Calculated properties

Calculations on scheelite-type BaWO4 (I41/a) (temperature: 300) with Boltzmann equation in PET-MAD, on a structure that the potential relaxed and DFT didn't yield an average κL at 300 K (MLIP, BTE) of 2.38 W/m·K, a lattice thermal conductivity (LTC) along the highest-LTC direction, MLFF-based BTE, 300 K of 2.60 W/m·K, a lattice thermal conductivity along the least conductive direction at 300 K (BTE, machine-learned potential) of 1.92 W/m·K, a ratio of maximum to minimum directional lattice thermal conductivity at 300 K from the Boltzmann transport equation with a machine learning interatomic potential of 1.35, a mean phonon thermal conductivity κph at 300 K for isotopically pure material (Boltzmann transport, machine-learned force field) of 2.39 W/m·K and a mean ratio of phonon linewidth to phonon frequency at 300 K from the Boltzmann equation with MLIP force constants of 2.8 %. Experimentally, it has a thermal conductivity of 3 W/(m K) (single crystal, 298 K).

With r2SCAN+D4, we obtain for silicon dibromide (SiBr₂) (Cmcm) a formation energy of -0.70 eV atom⁻¹.

With r2SCAN+rVV10, we obtain for Cl1 H1 Y1 (P4/nmm) a formation energy of -1.48 eV atom⁻¹.

With r2SCAN+rVV10, we obtain for Rb₂(NO₂)(OH)·H₂O (Pm) a magnetic moment of 0.00 μ_B/atom.

Calculations on Ag1 Cd1 O4 V1 (P4̄2₁m) with r²SCAN yield a V/N of 17.0 Å^3/atom. Experimentally, Ag1 Cd1 O4 V1 (Pnma) has a volume of 13.29 Å³/atom (diffraction).

Calculations on Na1 Nb1 O2 (P6₃/mmc) with HSE yield a computed band gap Eg of 2.29 eV.

Calculations on Na4AlGe (P4/nmm) with phonons alone in r2SCAN, at 300 K yield an electronic mean free path ℓ at T = 300 K calculated with r²SCAN of 25.3 nm.

With r2SCAN+rVV10, we obtain for Au1 K2 Nb1 O4 (Amm2) a theoretical density of 5.69 g/cm^3, an E_hull (compound itself excluded from the hull) of 23 meV/atom and an energy of cohesion of 5.10 eV atom⁻¹.

With r²SCAN, we obtain for Cl13 Li4 Mg3 Na3 (P6₃) a V/N of 24.4 Å^3/atom.

Calculations on Mg1 O6 Sr2 U1 (P2₁/c) with r²SCAN yield a formation energy of -3.31 eV atom⁻¹.

With r²SCAN, we obtain for Pt3Be (P4/mmm) a formation energy of -0.43 eV atom⁻¹.

Calculations on Cs2NaBi (F-43m) with HSE yield a computed direct band gap of 0.91 eV.

With r²SCAN, we obtain for lanthanum sulfide bromide (LaSBr) (P2₁/c) a theoretical density of 4.61 g/cm^3, an E_hull (compound itself excluded from the hull) of -15 meV/atom and an energy of cohesion of 5.19 eV atom⁻¹. In experiments on LaSBr (CeSI type, orthorhombic, Pbca), the density is 4.72 g/cm³ (X-ray density).

With HSE, we obtain for tribarium tungstate (Ba₃WO₆) (P2₁/c) a magnetic moment of 0.00 μ_B/atom.

Calculations on Zr5InSb2 (I4/mcm) with r2SCAN+rVV10, from the Fermi surface yield a direction-averaged plasma frequency of 2.62 eV.

With r²SCAN, we obtain for B3 Na3 O9 Sm2 (Ama2) (remark: without LO-TO splitting) a highest optical phonon frequency at Γ of 1375 cm⁻¹.

Calculations on ordered Sr₀.₅Ca₀.₅H (R3̄m) with r²SCAN yield a magnetic moment of 0.00 μ_B/atom.

With r²SCAN, we obtain for B2 Y3 (P6̄m2) a computed band gap Eg of 0.00 eV.

Calculations on Ga1 O1 Sc3 (Pm3̄m) with PBEsol with the coupling to phonons yield a linear specific heat coefficient of 9.08 mJ/(mol K²).

Calculations on CuAl2-type Zr₂Ni with isotropic Eliashberg theory in PBEsol yield a superconducting transition temperature from isotropic Eliashberg theory of 5.0 K. In experiments on it, the superconducting temperature is 1.52 K.

Calculations on bismuth monobromide (BiBr) (C2/m) with r2SCAN+rVV10 yield a maximum eigenvalue of the hole effective-mass tensor of 1.01 mₑ, an energy separation between the highest and second-highest valence bands at the VBM k-point of 0.25 eV, a minimum CB to CB+1 separation ΔE_min around the CBM of 0.24 eV, a minimum VB1–VB2 splitting over states near the VBM of 0.16 eV and a larger of the average electron and hole effective masses of 0.59 mₑ.

With DD-r2SCANH with spin-orbit coupling, we obtain for Cs2SnICl3 (Cm) a computed band gap Eg of 3.01 eV.

With r2SCAN+rVV10, we obtain for Hg1 Na2 Se2 (Ibam) a theoretical density of 5.22 g/cm^3 and an energy of cohesion of 2.52 eV atom⁻¹.

Calculations on calcium cyanamide (CaCN₂) (R3̄m) with HSE yield a computed direct band gap of 5.67 eV.

With r2SCAN+rVV10, we obtain for WO3 (R3c) a theoretical density of 7.47 g/cm^3, an E_hull (compound itself excluded from the hull) of 11 meV/atom and an energy of cohesion of 6.56 eV atom⁻¹. As measured, WO3 (P21/c) has a density of 7.16 g/cm³ (crystalline, approximate) and a cohesive energy of 2439.8 kJ/mol (standard enthalpy of atomisation at 298 K).

Calculations on Hg1 P2 Pb1 Se6 (P1̄) with DD-r2SCANH with spin-orbit coupling yield a DD-r²SCANH Eg(min. direct) − Eg(fundamental) of 0.00 eV.

With r²SCAN, we obtain for Y4PtZn3 (Im-3m) a bandwidth of hyperbolic dispersion of 0.00 eV, a chroma C* of 4, a perceptual lightness L* of 74, a redness (a*) of 3, a b* of 3 and a smallest principal value of ħω_p of 3.54 eV.

Calculations on Li2 Si3 Tc1 (P6₃/mmc) with r²SCAN yield a theoretical density of 3.70 g/cm^3, an E_hull (compound itself excluded from the hull) of 172 meV/atom, an energy of cohesion of 4.12 eV atom⁻¹ and a N(EF) of 0.43 per eV per atom.

With r²SCAN, we obtain for TlNbO3 (Fd-3m) a theoretical density of 7.55 g/cm^3, an E_hull (compound itself excluded from the hull) of 6 meV/atom and an energy of cohesion of 5.73 eV atom⁻¹.

With phonons alone in r2SCAN, at 300 K, we obtain for Cu1 La1 Sb2 (P4/nmm) an electronic mean free path ℓ at T = 300 K calculated with r²SCAN of 5.4 nm.

Calculations on As1 Ca1 H1 Zn1 (P3m1) with r²SCAN yield a high-frequency dielectric constant ε∞ (r2SCAN) of 9.25.

Calculations on Al1 As1 Se1 Zn1 (R3m) with HSE yield a computed direct band gap of 2.36 eV, a theoretical density of 4.44 g/cm^3 and an E_hull (compound itself excluded from the hull) of 4 meV/atom.